DFT results

compound & space group & case & theory & calculated bandgap energy [eV] & experiment \\
\hline
RbYMnWO6 & P21 & - & r2SCAN+U & 2.60 & - \\
tetragonal CuBe$_{2}$GaS$_{4}$ (copper beryllium gallium sulfide) & I$\bar{4}$2m & - & HSE06 hybrid DFT & 3.41 & - \\
trigonal Rb$_{2}$LiRuH$_{6}$ (rubidium lithium ruthenium hydride) & P$\bar{3}$m1 & - & r2SCAN meta-GGA & 0.83 & - \\
monoclinic caesium tin chloride & - & - & r2SCAN+rVV10 & 3.17 & optical gap 3.33 eV (at room temperature, by UV-visible absorption spectroscopy, on a powder) \\
monoclinic K$_{3}$YF$_{6}$ (potassium hexafluoroyttrate) & P2$_{1}$/c & - & HSE06 hybrid DFT & 8.85 & - \\
α-zinc pyrovanadate & - & - & HSE06 hybrid DFT & 4.04 & - \\
orthorhombic K$_{2}$CuAs (potassium copper arsenide) & Cmcm & - & HSE06 hybrid DFT & 1.88 & - \\
monoclinic Na$_{3}$BO$_{3}$ (trisodium orthoborate) & P2$_{1}$/c & - & HSE06 hybrid DFT & 4.83 & - \\
pyrochlore scandium pyrosilicate & - & start: HSE06 & GW (G0W0@HSE06) & 7.22 & - \\
tetragonal BaCo$_{2}$Ge$_{2}$ (barium cobalt germanide) & I4/mmm & - & GGA-PBEsol & 0.00 & - \\
hexagonal Sr$_{3}$AlN$_{3}$ (strontium aluminum nitride) & P6$_{3}$/m & - & HSE06 hybrid DFT & 1.37 & - \\
rhombohedral Rb$_{2}$KMg$_{3}$H$_{9}$ (rubidium potassium magnesium hydride) & R$\bar{3}$m & - & HSE06 hybrid DFT & 3.93 & - \\
tetragonal ZnAlBS$_{4}$ & I$\bar{4}$ & - & HSE06 hybrid DFT & 4.08 & - \\
rhombohedral BiFeO3 & R3c & - & HSE06 hybrid DFT & 3.55 & - \\
tetragonal Ag$_{2}$BeSnTe$_{4}$ (silver beryllium tin telluride) & I$\bar{4}$ & - & r2SCAN+rVV10 & 0.67 & - \\
triclinic Pb$_{4}$Ti$_{2}$Sb$_{2}$O$_{13}$ & P1 & - & HSE06 hybrid DFT & 2.36 & - \\